Simulation summary

SnPbO2 (P4/nmm), two-dimensional crystal, 1 layer
functional: revPBE+D3(BJ)
cleavage energy: 0.60 J/m2

LiGaGe-type lithium zinc antimonide (10-10) surface, 3.9 Å film
functional: SCAN
vacuum work function: 4.29 eV

tungsten telluride, V_Te× in a sheet, 36-atom cell
functional: LDA
remark: doubtful
electron affinity (EA): 3.86 eV

InScN2 (P3m1), V_In× (site 2 of 3), 36-atom cell, from the pure elements
functional: vdW-DF
remark: doubtful: it includes the strain energy of another functional's geometry
defect formation energy: 3.83 eV

In4Te2SeS (Pm), two-dimensional crystal, 1 layer
functional: PET-MAD-S 1.6+D3(BJ) (machine-learned potential)
cleavage energy: 0.30 J/m2

Nb2ZrTiO8 (I4/mmm)
functional: PBEsol
remark: doubtful
density of states within about 0.4 eV of the Fermi energy: 0.603 states/eV per atom
spin polarization near the Fermi level: 20.36 %

SnPd (Pnma)
functional: PET-MAD-S 1.6 (machine-learned potential)
formation energy per atom: -0.50 eV/atom

AlAg3 (100) surface (I4/mmm), 8.0 Å film
functional: PBEsol
remark: doubtful: the k-mesh, or the interpolation on it, may be too coarse
vacuum work function: 4.37 eV

silicon dioxide (110) surface (I-4), 6.2 Å film
functional: LDA
average nearest-neighbour interatomic distance: 1.584 angstrom
film thickness t from the outermost nuclear positions: 5.198 angstrom
min. internuclear distance: 1.522 angstrom

Zn4HgMgO6 (Cm)
functional: PBEsol
volumetric mass density: 6.359 g/cm^3
average nearest-neighbour interatomic distance: 1.986 angstrom
lattice parameter along the a axis: 17.22 angstrom
lattice constant b: 3.268 angstrom
lattice constant c: 5.717 angstrom
β (conventional cell): 109.0 °

ZnK4AsP (R3m)
functional: PBE
remark: doubtful
direction-averaged optical dielectric constant: 4.888

NiPdGe (P4/nmm), Pd_Ge×, 24-atom cell
functional: PW91
remark: doubtful
density of states within about 0.4 eV of the Fermi energy: 0.451 states/eV per atom

SnGe (F-43m), As_Ge, 6.25% As
functional: PBE
density of states within about 0.4 eV of the Fermi energy: 0.132 states/eV per atom

ZrTi2H3 (Pm), V substituting for Ti (site 2 of 2), 1 in 8
functional: PBE
substitutional energy: 0.60 eV

magnesium metatitanate (001) surface (C2/m), 11.8 Å film
functional: LDA
electron affinity (EA): 6.10 eV

LiAgCl2 (I41/amd), Hg substituting for Ag, 1 in 8
functional: LDA
computed largest energy gap near the Fermi level: 0.265 eV
computed HOMO-LUMO energy gap ΔE_HL: 0.000 eV

CoRuSi2 (P2_1)
functional: PET-OMat-S (machine-learned potential)
formation energy per atom: -0.59 eV/atom

Ti2SiGe (C2/m), (100) surface, 11.1 Å film
functional: WC
remark: doubtful: it includes the strain energy of another functional's geometry
surface energy: 1.23 J/m2

germanium monotelluride (Ibam), two-dimensional crystal, 2 layers
functional: HSE06@PBE
remark: doubtful: the step to a band edge, which was taken from another method's bands, may not hold here
ionization potential: 4.90 eV

HfSeTe (P3m1), sheet, 1 layer
functional: optB88-vdW
remark: doubtful
vacuum work function: 4.90 eV

1T-tantalum(IV) sulfide (P-3m1)
functional: LDA
density of states within about 0.4 eV of the Fermi energy: 0.463 states/eV per atom

TaSiC2 (11-20) surface (R3m), 4.8 Å film
functional: r2SCAN
density of states within about 0.2 eV of the Fermi energy: 0.245 states/eV per atom

Pt4GeSi3 (Pm)
functional: PBEsol
lattice parameter along the a axis: 5.622 angstrom
lattice constant b: 3.619 angstrom
lattice constant c: 5.966 angstrom
volumetric mass density: 12.82 g/cm^3
average nearest-neighbour interatomic distance: 2.428 angstrom
β (conventional cell): 90.18 °

Al2GaN3 (010) surface (Imm2), 4.7 Å film
functional: HSE06@PBE
computed minimum vertical band gap: 3.318 eV
lab value: Al2GaN3 (alloy, P63mc): band gap = 4.87 eV (film, optical transmittance and reflectance)

Li2AuCd (Fm-3m), In substituting for Cd, 1 in 8
functional: AM05
density of states within about 0.4 eV of the Fermi energy: 0.288 states/eV per atom

Bi2GaIn (P3m1)
functional: PBEsol
lattice parameter along the a axis: 4.601 angstrom
lattice constant c: 7.594 angstrom
volumetric mass density: 7.185 g/cm^3
average nearest-neighbour interatomic distance: 2.790 angstrom
min. internuclear distance: 2.752 angstrom

Cu3Pt (Pm-3m)
functional: MACE-MPA-0 (machine-learned potential)
formation energy per atom: -0.14 eV/atom
lab value: formation enthalpy = -43.2 kJ/mol

InKTe2 (I4/mcm)
functional: AM05
computed electronic band gap: 0.97 eV

Pd2SbHg (Fm-3m), V_Sb×, 32-atom cell
functional: LDA
density of states within about 0.4 eV of the Fermi energy: 0.393 states/eV per atom

Si2CGe (P3m1), Ga_Si (3-fold site), 1 in 18
functional: PBE
lattice parameter along the a axis: 3.466 angstrom
lattice constant c: 5.974 angstrom
⟨d⟩ from the doped site to its 3 NNs: 2.226 angstrom
relative change in mean atomic volume: 0.557 %

L10 PtPd
functional: PBE
ΔE_mix vs. Fm-3m Pd and Fm-3m Pt: -29.91 meV per atom

Ga2SeS, S_Se× in a sheet, 48-atom cell
functional: AM05
ionization potential: 5.38 eV